Calculated properties

Compound; Symmetry; Case; Method; Remark; Result; experiment
Cs₂Hg₂Br₂I₃Cl; Pm; ε_[001] = -0.8%, uniaxial; hybrid DFT (HSE06); doubtful: it relaxed to a cell whose proportions differ from the given one's by over 8%; electron effective mass 0.53 m_e; -
Zr₂PdS₆; P1̄; -; r2SCAN+D3(BJ); -; hole mass (harmonic mean over directions) 0.735 m_e; -
K₂CdTiO₄; I4̄; [001]–[110] shear strain: +2.25%; mBEEF; doubtful; hole mass (harmonic mean over directions) 5.737 m_e; -
VWS₃Se; P3m1; at 6 gigapascals; HSE06+D3(BJ); -; "density of states within about 0.4 eV of the Fermi level 0.091 states/eV per atom; spin polarisation near the Fermi level -14.56 %; largest spin moment on one atom 1.073 μB"; -
BaMg2Ni3; P4/mmm; -; DFT (PBEsol); -; lowest optical phonon at the zone centre (negative if imaginary) 49.32 cm⁻¹; -
Co₃Pt₅; P4/mmm; -; SCAN+rVV10; -; "density of states within about 0.2 eV of the Fermi level 0.670 states/eV per atom; spin polarisation near the Fermi level -48.93 %; largest spin moment on one atom 2.215 μB"; -
bismuth niobate (BiNbO₄); C2/c; -; SevenNet-l3i5 (machine-learned potential); -; volume 13.7 Å³/atom; BiNbO4 (P-1): volume 13.55 Å³/atom (diffraction)
PdIn₂; I4/mcm; -; HSE12s; -; theoretical band gap 0.00 eV; -
MgS; P63mc; -; DFT (r2SCAN); -; electron effective mass 0.27 m_e; -
Mg₄Hg₃Se₃Te₄; R3m; -; DFT (r2SCAN); -; volume 31.3 Å³/atom; -
HfZn3AlGa2; C2/c; -; DFT (r2SCAN); -; volume 17.7 Å³/atom; -
BaSrPt; P4/nmm; -; SOGGA; -; theoretical band gap 0.00 eV; -
SrAg₂Sn₃; P6/mmm; -; WC; -; theoretical band gap 0.00 eV; -
GaAl5P4Sb2; Cm; -; HSE06@PBE; -; theoretical band gap 1.26 eV; -
ScFeC₂; Amm2; lattice parameters set to ErFeC₂ values; hybrid DFT (HSE06); -; "density of states within about 0.2 eV of the Fermi level 0.247 states/eV per atom; spin polarisation near the Fermi level -28.00 %; largest spin moment on one atom 2.439 μB"; -
Mn3FePdNi3; P4mm; -; MACE-MPA-0 (machine-learned potential); doubtful: it relaxed to a cell whose proportions differ from the given one's by over 8%; formation energy -0.05 eV/atom; -